Crystal; Space group; System; Method; Result; measured
tetragonal NiTiHfSi2; I-4m2; -; SevenNet-l3i5 (machine-learned potential); lowest optical phonon at the zone centre (negative if imaginary) 68.99 cm⁻¹; -
cubic cesium iodide; -; -3.6% biaxial strain in the (110) plane; PBE; "lowest optical phonon at the zone centre (negative if imaginary) 42.25 cm⁻¹; mean electronic relative permittivity 3.296; long-wavelength refractive index (mean over directions) 1.815"; "unstrained CsI (CsCl type, Pm-3m): electronic permittivity 3 (infrared reflectivity oscillator fit); unstrained CsI (Pm-3m): refractive index 1.7572 (at 1000 nm, 293 K)"
SiSn; R-3m; +2% biaxial strain in the (11-20) plane; PET-OMat-S (machine-learned potential); lowest optical phonon at the zone centre (negative if imaginary) 53.11 cm⁻¹; -
rutile MgF2; P42/mnm; -; PBEsol; "lowest optical phonon at the zone centre (negative if imaginary) 84.09 cm⁻¹; mean electronic relative permittivity 2.033; long-wavelength refractive index (mean over directions) 1.426; birefringence (extraordinary less ordinary index) 0.014"; electronic permittivity 1.9 (rutile), refractive index 1.38 (tetragonal, anisotropic), size of the birefringence 0.012 (single crystal, at 589.3 nm)
trigonal Ga2SiTe; P3m1; +1% biaxial strain in the (0001) plane; PBE+D3(BJ); lowest optical phonon at the zone centre (negative if imaginary) 42.33 cm⁻¹; -
hexagonal NbScSe4; P-6m2; -; vdW-DF; lowest optical phonon at the zone centre (negative if imaginary) 24.12 cm⁻¹; -
monoclinic VScCl8; P2; -; PBE+D3(BJ); lowest optical phonon at the zone centre (negative if imaginary) 39.11 cm⁻¹; -
monoclinic Ga2ScYN4; P2/m; -; PET-OMat-S (machine-learned potential); lowest optical phonon at the zone centre (negative if imaginary) 65.11 cm⁻¹; -
cubic Li2CuSb; Fm-3m; on the lattice of NaLi2Sb; PBE+D4; lowest optical phonon at the zone centre (negative if imaginary) -54.75 cm⁻¹; -
rhombohedral SiGe; R-3m; +2% biaxial strain in the (0001) plane; MS2; lowest optical phonon at the zone centre (negative if imaginary) 87.86 cm⁻¹; -
orthorhombic Al2LuLaO6; Imm2; -; PBEsol; "lowest optical phonon at the zone centre (negative if imaginary) -62.09 cm⁻¹; mean electronic relative permittivity 4.465; long-wavelength refractive index (mean over directions) 2.113"; -
monoclinic AlGaBi4Sb6; Pm; -; PET-OMat-S (machine-learned potential); lowest optical phonon at the zone centre (negative if imaginary) -29.09 cm⁻¹; -